How well do first-principles methods describe HgF (I4/mmm)?

### Volume
| source | value | notes |
|---|---|---|
| rVV10 | 18.93 Å³/atom | calculated |
| PBE0 | 19.78 Å³/atom | calculated |
| HSEsol | 18.25 Å³/atom | calculated |
| GGA-PBEsol | 18.41 Å³/atom | calculated |
| r²SCAN+D3(BJ) | 18.04 Å³/atom | calculated |
| RPBE | 25.46 Å³/atom | calculated |
| HSE | 19.97 Å³/atom | calculated |
| GGA-PBE | 20.66 Å³/atom | calculated |
| PET-OMat (a learned potential that was trained on PBE), at its own relaxed structure and not DFT's | 20.31 Å³/atom | calculated |
| MACE-MPA-0 (a learned potential that was trained on PBE), at its own relaxed structure and not DFT's | 21.31 Å³/atom | calculated |
| r²SCAN-L | 18.95 Å³/atom | calculated |
| OFR2 | 18.23 Å³/atom | calculated |
| r²SCAN | 18.48 Å³/atom | calculated |
| DFT-LDA | 17.01 Å³/atom | calculated |
| measured | 18.25 Å³/atom | diffraction |

### Lattice constant c
| source | value | notes |
|---|---|---|
| HSE | 10.86 Å | calculated |
| r²SCAN+D3 | 10.99 Å | calculated |
| vdW-DF-cx | 10.94 Å | calculated |
| OFR2 | 10.92 Å | calculated |
| GGA-PBEsol | 10.88 Å | calculated |
| PBE0 | 10.88 Å | calculated |
| r²SCAN | 10.97 Å | calculated |
| vdW-DF3-opt2 | 10.97 Å | calculated |
| DFT-LDA | 10.89 Å | calculated |
| optB86b-vdW | 10.97 Å | calculated |
| HSE06+D3 | 10.95 Å | calculated |
| GGA-PBE | 10.89 Å | calculated |
| BEEF-vdW | 10.96 Å | calculated |
| AM05 | 10.8 Å | calculated |
| measured | 10.9 Å | calomel type (D3_1) |

### Lattice constant a
| source | value | notes |
|---|---|---|
| GGA-PBE | 3.895 Å | calculated |
| MS2 | 3.68 Å | calculated |
| OFR2 | 3.654 Å | calculated |
| r²SCAN+D3 | 3.626 Å | calculated |
| DFT-LDA | 3.536 Å | calculated |
| GGA-PBEsol | 3.679 Å | calculated |
| LAK | 3.728 Å | calculated |
| PBE+D3 | 3.751 Å | calculated |
| PBE0 | 3.814 Å | calculated |
| r²SCAN | 3.67 Å | calculated |
| AM05 | 3.802 Å | calculated |
| HSE | 3.834 Å | calculated |
| HSE06+D3 | 3.743 Å | calculated |
| BLYP | 4.028 Å | calculated |
| measured | 3.67 Å | D3_1 type |
| measured | 3.66 Å | calomel type (D3_1) |
| measured | 3.673 Å | - |

### Formation energy
| source | value | notes |
|---|---|---|
| revPBE | -1.072 eV/atom | calculated |
| RPA, on the r²SCAN+rVV10 structure | -1.25 eV/atom | calculated |
| GGA-PBEsol | -1.182 eV/atom | calculated |
| r²SCAN | -1.358 eV/atom | calculated |
| PBE0 | -1.284 eV/atom | calculated |
| r²SCANh | -1.373 eV/atom | calculated |
| r²SCAN-L | -1.277 eV/atom | calculated |
| GGA-PBE | -1.202 eV/atom | calculated |
| vdW-DF3-opt2 | -1.256 eV/atom | calculated |
| DFT-LDA | -1.299 eV/atom | calculated |
| r²SCAN+D3(BJ) | -1.349 eV/atom | calculated |
| PET-OMATPES (a learned potential that was trained on r²SCAN), at its own relaxed structure and not DFT's | -1.339 eV/atom | calculated |
| BLYP | -1.107 eV/atom | calculated |
| HSE | -1.276 eV/atom | calculated |
| measured | -246.2 kJ/mol, or -1.276 eV/atom | formation enthalpy, 298 K |
| measured | -485.34 kJ/mol for Hg2F2, or -1.2576 eV/atom | formation enthalpy, 298 K |
| measured | -485.3 kJ/mol for Hg2F2, or -1.257 eV/atom | formation enthalpy, tetragonal, 298 K |
| measured | -492 kJ/mol for Hg2F2, or -1.27 eV/atom | formation enthalpy, tetragonal, 298 K |

### Density
| source | value | notes |
|---|---|---|
| optB86b-vdW | 9.69 g/cm³ | calculated |
| rev-vdW-DF2 | 9.58 g/cm³ | calculated |
| r²SCAN+D4 | 10.04 g/cm³ | calculated |
| r²SCAN | 9.87 g/cm³ | calculated |
| r²SCAN+rVV10 | 10.26 g/cm³ | calculated |
| r²SCAN+D3(BJ) | 10.11 g/cm³ | calculated |
| HSE06+D3 | 9.496 g/cm³ | calculated |
| measured | 8.73 g/cm³ | 288 K |
| measured | 8.7 g/cm³ | - |